Calculated properties

Li$_3$MgW$_2$Pd$_{18}$ (I4mm, No. 107) was studied in N12, where its density of states within about 0.4 eV of the Fermi level equals 0.803 states/eV per atom.
Within rev-vdW-DF2, TaV$_3$O$_8$ (R$\bar{3}$, No. 148) is found to have a density of states within about 0.4 eV of the Fermi level of 0.601 states/eV per atom, a spin polarisation near the Fermi level of 98.09 % and a largest spin moment on one atom of 1.345 μB.
Y$_2$Ru$_2$O$_7$ (Fd$\bar{3}$m, No. 227) (-1.5% [001] uniaxial strain, lateral dimensions fixed) was studied in PBEsol, where its density of states within about 0.4 eV of the Fermi level equals 0.687 states/eV per atom, its spin polarisation near the Fermi level equals -13.54 % and its largest spin moment on one atom equals 0.212 μB. In the lab, unstrained Y2Ru2O7 (cubic pyrochlore, Fd-3m) shows an ordered moment of 1.36 μB (for Ru, neutron powder diffraction).
Sc$_2$Hf$_5$ZrN$_8$ (I4/mmm, No. 139) (at p = 6 GPa) was studied in PBEsol, where its density of states within about 0.4 eV of the Fermi level equals 0.276 states/eV per atom.
Ga4Al2N5As (Cm) was studied in PBEsol (remark: doubtful), where its density of states within about 0.4 eV of the Fermi level equals 0.047 states/eV per atom.
VPt2SSe5 (P3m1) (spins alternating (10-10) planes) was studied in HSE06, where its density of states within about 0.4 eV of the Fermi level equals 0.251 states/eV per atom and its largest spin moment on one atom equals 1.792 μB.
Within HSE06, Ag$_5$PdAl$_9$ (R3, No. 146) is found to have a density of states within about 0.4 eV of the Fermi level of 0.229 states/eV per atom.
Pb$_2$MnGa$_2$O$_6$ (R$\bar{3}$m, No. 166) (at p = 5 GPa) was studied in SCAN, where its density of states within about 0.4 eV of the Fermi level equals 0.258 states/eV per atom, its spin polarisation near the Fermi level equals 61.86 % and its largest spin moment on one atom equals 4.157 μB.
Within r2SCAN, Zr$_3$TaNb$_8$ (R3m, No. 160) (ε$_{biax}$ = +1% in the (10$\bar{1}$0) plane, all other strains zero) is found to have a density of states within about 0.4 eV of the Fermi level of 1.509 states/eV per atom, an energy relative to the unstrained cell of 4.011 meV/atom and a mean in-plane stress, positive in tension of 3.077 GPa.
Within r2SCAN, Cr$_2$GaN (R3m, No. 160) (AFM, alternating (11$\bar{2}$0) planes) is found to have a density of states within about 0.4 eV of the Fermi level of 0.536 states/eV per atom, a largest spin moment on one atom of 2.642 μB and an energy relative to the ferromagnetic start of -96.92 meV per Cr atom. Measurements on Cr2GaN (P63/mmc) find an ordered moment of 1.56 μB (for Cr, 6 K, neutron powder diffraction).
Ag8CuSn3 (P3m1) was studied in LDA (remark: doubtful), where its density of states within about 0.4 eV of the Fermi level equals 0.358 states/eV per atom.
Within r2SCAN, URh2Ge2 (I4/mmm) is found to have a density of states within about 0.4 eV of the Fermi level of 0.768 states/eV per atom, a spin polarisation near the Fermi level of 25.92 % and a largest spin moment on one atom of 2.482 μB.
Cu3AsS4 (Amm2) was studied in HSE06, where its density of states within about 0.4 eV of the Fermi level equals 0.311 states/eV per atom.
Sc$_4$Mn$_4$PbSi$_3$ (I4mm, No. 107) (AFM, alternating (101) planes) was studied in HSE06, where its density of states within about 0.4 eV of the Fermi level equals 0.577 states/eV per atom, its largest spin moment on one atom equals 4.165 μB and its energy relative to the ferromagnetic start equals 158.0 meV per Mn atom.
Within PBEsol, Ag$_2$NiGeSe$_4$ (I$\bar{4}$, No. 82) (FM spin arrangement) is found to have a density of states within about 0.4 eV of the Fermi level of 0.618 states/eV per atom, a spin polarisation near the Fermi level of -8.88 % and a largest spin moment on one atom of 0.353 μB.
FePd$_4$Zn (P4/mmm, No. 123) (under +1.2% shear between [110] and [001]) was studied in r2SCAN (remark: not the ground state), where its density of states within about 0.4 eV of the Fermi level equals 0.522 states/eV per atom and its largest spin moment on one atom equals 3.386 μB.
PdSnTeSe$_3$ (P2$_1$, No. 4) (ε_[010] = +2%, uniaxial) was studied in LDA, where its density of states within about 0.4 eV of the Fermi level equals 0.307 states/eV per atom.
Within SOGGA, Ba$_2$Cu$_2$BiAs (P$\bar{6}$m2, No. 187) (P$\bar{6}$m2 ordering, 50% unlike pairs) is found to have a density of states within about 0.4 eV of the Fermi level of 0.251 states/eV per atom.
La$_2$CoGa$_8$ (P4/mmm, No. 123) (ε_[100] = +1%, uniaxial) was studied in PBEsol, where its density of states within about 0.4 eV of the Fermi level equals 0.410 states/eV per atom, its energy relative to the unstrained cell equals 0.919 meV/atom and its uniaxial stress, positive in tension equals 1.389 GPa.
Within WC, In5AlN4As2 (P3m1) (on the lattice of In5AlN4P2) is found to have a density of states within about 0.4 eV of the Fermi level of 0.137 states/eV per atom.
Within rVV10, TiSn$_2$NbSe$_8$ (P3m1, No. 156) (ε$_{biax}$ = -3% in the (0001) plane, all other strains zero) is found to have a density of states within about 0.4 eV of the Fermi level of 0.364 states/eV per atom, an energy relative to the unstrained cell of 19.43 meV/atom and a mean in-plane stress, positive in tension of -4.477 GPa.
L12 PtNi$_3$ (FM spin arrangement) was studied in OFR2, where its density of states within about 0.4 eV of the Fermi level equals 1.383 states/eV per atom, its spin polarisation near the Fermi level equals -54.80 % and its largest spin moment on one atom equals 0.737 μB.
Ba3HfZr2As6 (C2/m) was studied in BEEF-vdW, where its density of states within about 0.4 eV of the Fermi level equals 0.210 states/eV per atom.
Within PBEsol, Mg$_4$La$_2$AuAg (Amm2, No. 38) (+3.6% (010) biaxial strain) is found to have a density of states within about 0.4 eV of the Fermi level of 0.697 states/eV per atom, an energy relative to the unstrained cell of 9.118 meV/atom and a mean in-plane stress, positive in tension of 1.487 GPa.
Within LAK, TiMoGe (Pnma, No. 62) (at p = 5 GPa) is found to have a density of states within about 0.4 eV of the Fermi level of 0.457 states/eV per atom.
Within OFR2, Ag₂AlTe₄Zn (Ama2) is found to have a density of states within about 0.4 eV of the Fermi level of 0.348 states/eV per atom.
TiCoPtAl (P4222) was studied in MS-PBEl, where its density of states within about 0.4 eV of the Fermi level equals 0.836 states/eV per atom.
Within TASK, PbSi$_5$Ge$_6$ (P3m1, No. 156) is found to have a density of states within about 0.4 eV of the Fermi level of 0.115 states/eV per atom.
Within rMS-RPBEl, BaNi$_4$InO$_7$ (F$\bar{4}$3m, No. 216) is found to have a density of states within about 0.4 eV of the Fermi level of 0.517 states/eV per atom, a spin polarisation near the Fermi level of -99.27 % and a largest spin moment on one atom of 1.700 μB.
Within r2SCAN+SOC, Ta$_5$Mo$_3$N$_8$ (Amm2, No. 38) is found to have a density of states within about 0.4 eV of the Fermi level of 0.395 states/eV per atom.
Au$_8$AgSn$_2$ (C2/m, No. 12) (ε_[100] = -0.5%, uniaxial) was studied in SG4, where its density of states within about 0.4 eV of the Fermi level equals 0.294 states/eV per atom.
Within AM05, Ge$_3$Sn$_8$C (P3m1, No. 156) is found to have a density of states within about 0.4 eV of the Fermi level of 0.159 states/eV per atom.